DFT results

Crystal  Symmetry  experiment  Theory  Remark  E$_{f}$ [eV per atom]
Mg$_{2}$BeCd$_{2}$HgS$_{6}$  Pm  -  r2SCAN  -  -1.0
MgCu$_{2}$I$_{4}$  I$\bar{4}$2m  -  r2SCAN  -  -0.7
Ni$_{2}$TlSe$_{2}$  I4/mmm  -  AM05  doubtful: it includes the strain energy of another functional's geometry  -0.2
Y$_{6}$FeAs$_{2}$  P$\bar{6}$2m  -  MACE-MPA-0 (machine-learned potential)  -  -0.6
MnPtPdCu  F$\bar{4}$3m  -  HSE06  not the ground state  -0.5
GeClI  Pnma  -  LDA  doubtful: it includes the strain energy of another functional's geometry  -0.8
MgCuSn2  Cmcm  -  LDA  -  0.0
IrPtCo$_{3}$Al$_{5}$  P4mm  -  HSE06  doubtful: it includes the strain energy of another functional's geometry  -0.7
Zr$_{2}$GeSb$_{3}$  P$\bar{4}$m2  -  PBEsol  -  -0.7
HgSiSe  P21/m  -  LDA  doubtful: it includes the strain energy of another functional's geometry  0.0
ZrTi$_{6}$Sn$_{4}$  R$\bar{3}$m  -  LDA  doubtful: it includes the strain energy of another functional's geometry  -0.5
Li$_{4}$TiS$_{4}$  I$\bar{4}$2m  -  LDA  -  -1.4
Hf$_{4}$ZnGaN$_{2}$  P$\bar{6}$m2  -  PET-OMat-S (machine-learned potential)  -  -1.1
MnFeSn2  P4/mmm  -  LDA  not the ground state; doubtful: it includes the strain energy of another functional's geometry  0.4
GeV$_{2}$C$_{2}$Sn  I$\bar{4}$m2  -  PET-OMat-S (machine-learned potential)  -  0.7
dichromium nitride  I4$_{1}$/amd  Cr2N (P-31m): formation enthalpy -25.2 kcal/mol (298 K)  RPA@r2SCAN  -  -0.3
1T-germanium disulfide  P$\bar{3}$m1  GeS2 (P21/c): formation enthalpy -125 kJ/mol (at 298 K, by fluorine bomb calorimetry)  LDA  doubtful: it includes the strain energy of another functional's geometry  -0.4
TlPrCdSe3  Cmcm  -  PBEsol  -  -1.0
Mn$_{2}$Ga$_{3}$  P$\bar{3}$m1  -  MS2  doubtful: it includes the strain energy of another functional's geometry  -0.1
CaAgTeCl  R$\bar{3}$m  -  LDA  doubtful: it includes the strain energy of another functional's geometry  -1.4
Hf3Si3N8  C2  -  r2SCAN  -  -1.5
Ge3TeSSe4  P3m1  -  vdW-DF-C09  doubtful: it includes the strain energy of another functional's geometry  -0.1
Y6ScGaN8  P2/m  -  WC  doubtful: it includes the strain energy of another functional's geometry  -1.6
PdAl2F5  P4/mmm  -  PBEsol  -  -1.1
Ta2Sn2S7Se  P3m1  -  r2SCAN  doubtful: it includes the strain energy of another functional's geometry  -0.8
La$_{4}$N$_{2}$O$_{3}$  C2/m  -  r2SCAN  -  -2.7
MgCdBe$_{2}$Te$_{4}$  P3m1  -  SevenNet-l3i5+D3(BJ) (machine-learned potential)  -  -0.4
BaSrCa2Sb2O  I4mm  -  PBEsol  -  -1.7
NaV$_{2}$S$_{2}$O  P4/mmm  -  HSE06  -  -1.8
Li$_{4}$LuSc$_{3}$Te$_{8}$  C2/m  -  PET-OMat-S (machine-learned potential)  -  -1.2
Co$_{4}$Pt$_{3}$  Imm2  -  PET-OMat-S (machine-learned potential)  -  -0.1
YVNi$_{4}$  F$\bar{4}$3m  -  rMS-RPBEl  not the ground state  -0.2